C7H3ClN2O2 (P-1), 1.5 GPa
functional: SevenNet-0+D3(BJ) (machine-learned potential)
remark: doubtful: it relaxed to a cell whose proportions differ from the given one's by over 8%
volume: 11 Å³/atom
measured: C7H3ClN2O2 (P-1) at ambient pressure: volume = 12.91 Å³/atom (294 K, diffraction)

UCoGa5 (P4/mmm), biaxial ε∥ = +0.5%, (001) plane
functional: r2SCAN+rVV10+SOC
volume: 17 Å³/atom
measured: unstrained UCoGa5 (P4/mmm): volume = 17.24 Å³/atom (diffraction)